At the r2SCAN level, a (11-20)-oriented HfTa2NbC4 surface (R3m, rhombohedral) (4.8 Å slab) shows a mean distance to the nearest neighbour of 2.169 Å, a distance between the film's outermost nuclei of 3.198 Å and a shortest distance between two atoms of 2.095 Å. According to r2SCAN, a neutral Mn vacancy (3-fold site) in Mn3ZnC2 (P63/mmc) (48-atom cell, from the pure elements) (remark: doubtful) has a formation energy of 2.8 eV. According to HSE06+D3(BJ), ZrSn3TeS7 (Pm, monoclinic) (remark: doubtful: it includes the strain energy of another functional's geometry) has an energy of mixing from ZrSn3S8 and ZrSn3Te8 in the P2/m structure of 11.20 meV/atom. Experimentally, VMn2Ga (Fm-3m) has a saturation moment per atom of 0.45 μB (polycrystal, 5 K, SQUID VSM magnetisation). At the r2SCAN level, VMn2Ga (Fm-3m, cubic) (remark: doubtful) shows a magnetic moment of 1.1 μB/atom. At the PBEsol level, a (100)-oriented Pd3Cu7 surface (C2/m, monoclinic) (6.4 Å slab) (remark: doubtful) shows a density of states within about 0.2 eV of the Fermi level of 0.342 states/eV per atom. According to HSE06, Sb substituting for As in Mg2Si2P3As (C2) (1 in 8) has a calculated widest gap near the Fermi level of 1.879 eV and a calculated gap between filled and empty levels of 1.879 eV. At the PBEsol level, FeCo5 (P4/mmm, tetragonal) shows a density of states within about 0.2 eV of the Fermi level of 1.063 states/eV per atom, a spin polarisation near the Fermi level of -63.67 % and a largest spin moment on one atom of 2.459 μB. According to PBEsol, Ca2Pd2In3 (C2/m, monoclinic) has a density of states within about 0.2 eV of the Fermi level of 0.426 states/eV per atom, a shear modulus (Hill average) of 31.10 GPa, a Young's modulus (Hill average) of 80.85 GPa, a Poisson's ratio (Hill average) of 0.300, a longitudinal speed of sound in a polycrystal of 4.006 km/s and a transverse speed of sound in a polycrystal of 2.143 km/s. According to PBEsol, cadmium incorporated on the indium sublattice (site 2 of 2) in KScIn2Br6 (R3, rhombohedral) (1/6 substitution) (remark: doubtful: the moment doesn't fit the electron count, so bands are partly filled on this k-mesh) has a net spin moment of the cell of 0.778 μB and a largest spin moment on one atom of 0.205 μB. At the HSE06 level, a (010)-oriented SrYAgSTe2 surface (Cmcm, orthorhombic) (21.4 Å slab) shows a calculated band gap of 1.7 eV. At the HSE06+D3(BJ) level, Hf4ZrS4Se6 (Cm) shows a calculated smallest direct gap of 1.388 eV and a hole mass (harmonic mean over directions) of 0.291 m_e. At the LDA level, a sheet of PdSnSe4 (P2/m) (1 layer) shows an ionization potential of 5.8 eV. According to PBEsol+SOC, the (001) surface of EuH2 (Pnma) (10.4 Å film) has a largest spin moment on one atom of 6.580 μB and a largest orbital moment on one atom, in size of 0.272 μB. According to MS-B86bl, the (110) surface of TiWB2 (Amm2) (6.6 Å film) (remark: doubtful: it includes the strain energy of another functional's geometry) has a surface energy of 3.3 J/m2. At the r2SCAN level, a (110)-oriented LaSO surface (Cmce, orthorhombic) (10.7 Å slab) shows a mean distance to the nearest neighbour of 2.217 Å, a distance between the film's outermost nuclei of 9.956 Å and a shortest distance between two atoms of 2.090 Å. According to r2SCAN, a (001) slab of LaAlGe2 (slab thickness of about 7 Å, indexed in the ordered cell, Al atoms nearest the surface replaced with Cu) (remark: doubtful) has a work function of 4.0 eV. At the r2SCAN+SOC level, Pd substituting for Cu in Au2CuIn2Sn (P-4m2) (1 in 4) (remark: doubtful: it includes the strain energy of another functional's geometry) shows a substitution energy of -0.6 eV. At the rev-vdW-DF2 level, MgHfTiAg (Cmm2, orthorhombic) shows a density of states within about 0.4 eV of the Fermi level of 0.707 states/eV per atom. According to MACE-MPA-0 (machine-learned potential), a neutral N vacancy in Zr3NO (R-3) (30-atom cell, from the pure elements) has a formation energy of 3.4 eV. At the r2SCAN level, a neutral chlorine vacancy in Cs2MoCl4I2 (I4/mmm, tetragonal) (36-site supercell) shows a net spin moment of the cell of 9 μB and a largest spin moment on one atom of 1.894 μB. At the vdW-DF-cx level, indium incorporated on the lead sublattice in BaCaPb (Pnma, orthorhombic) (1/8 substitution) (remark: doubtful) shows a net spin moment of the cell of 0.214 μB and a largest spin moment on one atom of 0.087 μB. According to MACE-MPA-0 (machine-learned potential), hafnium incorporated on the zirconium sublattice in ZrIrIn5 (P4/mmm, tetragonal) (1/4 substitution) has a substitution energy of 0.7 eV. At the LDA+SOC level, lead incorporated on the indium sublattice in UNi4In (F-43m, cubic) (1/4 substitution) (remark: doubtful) shows a net spin moment of the cell of 0.253 μB. At the r2SCAN level, lead incorporated on the titanium sublattice in HfTi2N (Cmmm, orthorhombic) (1/18 substitution) shows a density of states within about 0.4 eV of the Fermi level of 0.546 states/eV per atom. According to mBEEF, Nb4TaIr11 (Amm2, orthorhombic) (dopants close together) has a density of states within about 0.4 eV of the Fermi level of 0.508 states/eV per atom. At the r2SCAN level, PdPt3Ni4Sn8 (I4mm) shows a formation energy of -0.2 eV/atom. At the PBEsol level, Ca2Al2SiGeO8F2 (C2, monoclinic) shows a hole mass (harmonic mean over directions) of 2.511 m_e, a shear modulus (Hill average) of 67.99 GPa, a Young's modulus (Hill average) of 172.3 GPa, a highest zone-centre vibration of the computed cell of 914.2 cm⁻¹, an energy of mixing from CaAlSiO4F and CaAlGeO4F in the C2/c structure of 3.363 meV/atom and a Poisson's ratio (Hill average) of 0.267. According to PET-OMAD-S (machine-learned potential), Sr5N2S2 (C2/m, monoclinic) (remark: without LO-TO splitting) has a highest zone-center phonon of 380 cm-1. According to HISS, the (100) surface of Sc4FeCo3 (I4/mmm) (4.3 Å film) has a magnetic moment of 0.5 μB/atom. At the HSE06 level, a neutral nickel-on-silver antisite defect in CoNi2AgAl4 (P4/mmm, tetragonal) (32 atoms per supercell, pure elements as reference) (remark: doubtful: it includes the strain energy of another functional's geometry) shows a formation energy of -1.5 eV. According to HSE06, a neutral Co vacancy in CoAl3 (P-3m1) (36-atom cell) (remark: doubtful: the run may have ended in a false, metastable or unconverged electronic or spin state) has a density of states within about 0.4 eV of the Fermi level of 0.319 states/eV per atom, a spin polarisation near the Fermi level of -3.06 %, a net spin moment of the cell of 9.404 μB and a largest spin moment on one atom of 1.719 μB. At the r2SCAN+rVV10 level, MoCrC (P3m1, trigonal) shows a density of states within about 0.4 eV of the Fermi level of 0.689 states/eV per atom.